Calculated properties

At the SevenNet-l3i5 (machine-learned potential) level, PtPdSi (P-62m) ((0001) plane strained biaxially by -1.5%) shows an energy relative to the unstrained cell of 3.770 meV/atom and a mean in-plane stress, positive in tension of -2.779 GPa.
At the PBE level, VMnAg<sub>5</sub> (Cm) (shear strain of +3.38% between the [010] and [001] directions) (remark: not the ground state) shows a density of states within about 0.2 eV of the Fermi level of 0.755 states/eV per atom, a spin polarisation near the Fermi level of 48.22 % and a largest spin moment on one atom of 4.116 μB.
According to LDA, HP3-SiS<sub>2</sub> (cell parameters taken from GeS<sub>2</sub>) has a calculated band gap of 2.84 eV.
At the PBEsol level, VRuSi (F-43m) shows a formation energy of -0.25 eV/atom.
At the r²SCAN level, MgZnGe<sub>2</sub>O<sub>6</sub> (R3) (cell parameters taken from MgZnSn<sub>2</sub>O<sub>6</sub>) shows an elastic constant C13 of -28.44 GPa, an elastic constant C33 of 16.07 GPa, an elastic constant C44 of 28.65 GPa, a Poisson's ratio (Hill average) of 0.041, a longitudinal speed of sound in a polycrystal of 3.993 km/s and a transverse speed of sound in a polycrystal of 2.763 km/s.
According to PBE, Sr2TiSnO6 (P4/mbm) has a formation energy of -2.67 eV/atom.
At the r²SCAN level, Ti2CuAl (P4/mmm) shows a formation energy of -0.25 eV/atom.
At the r²SCAN level, a free-standing 2D crystal of VS<sub>2</sub> (+3% equibiaxial in-plane strain) shows an electron affinity of 6.04 eV.
At the PET-OMat-S (machine-learned potential) level, Na<sub>2</sub>Cd<sub>3</sub>Te<sub>4</sub> (P-43m) shows a lowest optical phonon at the zone centre (negative if imaginary) of 34.14 cm⁻¹.
According to r²SCAN, TaNbC2 (Ama2) has a calculated band gap of 0.00 eV.
At the PBE0 level, Pb<sub>2</sub>SnTiO<sub>6</sub> (P4/mmm) shows a calculated smallest direct gap of 3.767 eV.
According to optB88-vdW, In<sub>4</sub>NPAs<sub>2</sub> (P-42m) (2 GPa) has a calculated band gap of 0.00 eV.
According to PBEsol, Nb<sub>4</sub>AsP<sub>3</sub> (Pmm2) (uniaxial [010] strain of +1.5%) has a volume of 16.0 Å³/atom.
At the PBE+D3(BJ) level, HfPtSe<sub>4</sub> (P2/m) (remark: doubtful: the gap is so narrow that the bands may be crossed or inverted) shows a calculated smallest direct gap of 0.459 eV.
According to HSEsol, SnSi<sub>5</sub>C<sub>6</sub> (P3m1) (uniaxial [0001] strain of -1.5%) has a calculated smallest direct gap of 3.287 eV.
According to SevenNet-0 (machine-learned potential), rhombohedral V<sub>2</sub>O<sub>3</sub> ((0001) plane strained biaxially by +1.5%) (remark: doubtful: it relaxed to a cell whose proportions differ from the given one's by over 8%) has a volume of 10.8 Å³/atom. Measurements on unstrained V2O3 (R-3c) find a volume of 9.86 Å³/atom (diffraction).